DFT results

- cubic VIr3 (Pm-3m, cubic): MACE-MPA-0 (machine-learned potential) mean atomic volume 14.2 Å³/atom [experiment: volume 13.83 Å³/atom (diffraction)]
- Pt6SiGe (I-42m): DFT-HSE06 mean atomic volume 14.9 Å³/atom
- tetragonal Ti4NiCu (P4/mmm, tetragonal): r2SCAN+rVV10 mean atomic volume 14.7 Å³/atom
- tetragonal Pt2Ag (I41/amd, tetragonal): DFT-PBEsol mean atomic volume 16.7 Å³/atom
- orthorhombic VCr2Pd (Ama2, orthorhombic): DFT-PBEsol mean atomic volume 12.6 Å³/atom
- monoclinic Fe5Ni6Ga (C2/m, monoclinic): DFT-r2SCAN mean atomic volume 11.3 Å³/atom
- Hf2Zr4FeSn2 (Amm2): r2SCAN+rVV10 mean atomic volume 20.9 Å³/atom
- orthorhombic SrCa2Te3 (Immm, orthorhombic): r2SCAN+D3(BJ) mean atomic volume 33.5 Å³/atom
- cubic YPb3 (Pm-3m, cubic): DFT-HSE06 mean atomic volume 28.7 Å³/atom [experiment: volume 27.89 Å³/atom (diffraction)]
- monoclinic Pd3AuCu (C2/c, monoclinic): SevenNet-0 (machine-learned potential) mean atomic volume 15.3 Å³/atom
- orthorhombic Y6Ru5Ag (Immm, orthorhombic): DFT-r2SCAN mean atomic volume 20.1 Å³/atom
- orthorhombic MgPd6Ag5 (Cmmm, orthorhombic): PET-MAD-S 1.6 (machine-learned potential) mean atomic volume 16.0 Å³/atom
- monoclinic ordered Sn0.1Ge0.1Si0.8 (Cm, monoclinic): DFT-r2SCAN mean atomic volume 21.6 Å³/atom
- orthorhombic Co2NiPd (Pmm2, orthorhombic): EAM (force field) mean atomic volume 12.2 Å³/atom
- orthorhombic Cs2TlSb (Imm2, orthorhombic): PET-OMAD-S+D3(BJ) (machine-learned potential) (remark: doubtful: it relaxed to a cell whose proportions differ from the given one's by over 8%) mean atomic volume 39.1 Å³/atom
- hexagonal BaPt (P63/mmc, hexagonal): DFT-PBEsol mean atomic volume 29.5 Å³/atom [experiment: volume 30.01 Å³/atom (293 K, diffraction)]
- tetragonal In2GaTe2Se (I4mm, tetragonal): r2SCAN+D4 mean atomic volume 26.7 Å³/atom
- AgBF5 (P4/n): DFT-r2SCAN mean atomic volume 12.5 Å³/atom [experiment: volume 12.86 Å³/atom (diffraction)]
- MoPt2 (C2/m): DFT-r2SCAN mean atomic volume 15.2 Å³/atom [experiment: MoPt2 (Immm): volume 15.06 Å³/atom (diffraction)]
- wurtzite BP: DFT-HSE06 mean atomic volume 11.5 Å³/atom [experiment: BP (F-43m): volume 11.77 Å³/atom (diffraction)]
- Y4N3 (I4/mmm): PET-OMAD-S (machine-learned potential) mean atomic volume 16.5 Å³/atom
- trigonal PdAuIn2 (P-3m1, trigonal): DFT-PBEsol mean atomic volume 20.8 Å³/atom
- ScPdAuZn (F-43m): DFT-r2SCAN mean atomic volume 16.5 Å³/atom
- YAgCu (I4mm): DFT-PBEsol mean atomic volume 18.8 Å³/atom